Hf2Ge (I4/mcm): theory against experiment

Lattice constant a: calculated: PBEsol 6.548 Å; r²SCAN 6.596 Å; PBE 6.632 Å | expt.: 6.596 Å (polycrystal, X-ray powder diffraction); 6.595 Å (polycrystal, powder X-ray diffraction); 6.58 Å (CuAl2 type)